Calculated properties

Ge4 Se3 Te1 (space group Pm) by HSE06 hybrid DFT => calculated smallest direct gap 1.250 eV, hole mass (harmonic mean over directions) 0.374 m_e
Hf1 Mg3 Zr2 (space group I4/mmm), biaxially strained by -2% in the (110) plane by r2SCAN meta-GGA => density of states within about 0.4 eV of the Fermi level 0.660 states/eV per atom, energy relative to the unstrained cell 2.996 meV/atom, mean in-plane stress, positive in tension -1.073 GPa
Bi2 Ca5 O1 Se1 (space group P4/mmm) by DFT (PBEsol) => volume 26.2 Å³/atom
Y4Sn3Si5 (space group C2) by DFT (PBEsol) => formation energy -0.48 eV/atom
Au1 O3 Y1 (space group R-3c) by MACE-MPA-0 (machine-learned potential) => formation energy -1.68 eV/atom
Ge1 Ir1 (space group Pnma) by r2SCAN meta-GGA => volume 15.6 Å³/atom; vs expt.: volume = 15.37 Å³/atom (diffraction)
lanthanum lutetium oxide (space group P3m1), biaxially strained by +0.8% in the (11-20) plane by vdW-DF-C09 (remark: doubtful) => mean electron effective mass 1.13 m_e
B2 Ba2 O6 Zn1 (space group R-3m) by MACE-MPA-0+D3(BJ) (machine-learned potential) (remark: without LO-TO splitting) => highest zone-center phonon frequency 1149 cm-1
Al1 Ga2 Lu1 Ni4 (space group R-3m), biaxially strained by -1% in the (10-10) plane by r2SCAN meta-GGA => density of states within about 0.2 eV of the Fermi level 0.457 states/eV per atom, energy relative to the unstrained cell 1.635 meV/atom, mean in-plane stress, positive in tension -1.924 GPa
Pt2Al3 (space group P63/mmc) by M06-SX => density of states within about 0.2 eV of the Fermi level 0.320 states/eV per atom
C3H7NO2 (space group P-1) by HSE06+BSE => binding energy of the lowest direct exciton 3.415 eV, energy of the lowest bright exciton 5.547 eV, refractive index at 589 nm with excitons 1.594
Cr10 W1 (space group C2/m), biaxially strained by +0.5% in the (010) plane by r2SCAN meta-GGA => density of states within about 0.4 eV of the Fermi level 0.665 states/eV per atom, energy relative to the unstrained cell 1.137 meV/atom, mean in-plane stress, positive in tension 2.989 GPa
silver orthothiophosphate (space group I-42m), biaxially strained by -2% in the (001) plane by PBEsol+D3 => volume 20.3 Å³/atom; vs expt.: unstrained Ag3PS4 (Pmn21): volume = 21.32 Å³/atom (diffraction)
Ag1 As1 Au2 S4 (space group Pmn2_1) by MACE-MPA-0 (machine-learned potential) => volume 24.3 Å³/atom
alpha-stannous selenide, shear strain of +3.6% between the [100] and [010] directions by LDA (VWN) => mean electron effective mass 0.17 m_e
Ag2 F8 Rh1 Sr1 (space group I-4m2), P = 6 GPa by r2SCAN meta-GGA => lattice constant a 5.388 Å, lattice constant c 10.62 Å, density 6.014 g/cm³, mean distance to the nearest neighbour 2.179 Å, shortest distance from Sr to its first shell of neighbours 2.420 Å, longest distance from Sr to its first shell of neighbours 2.420 Å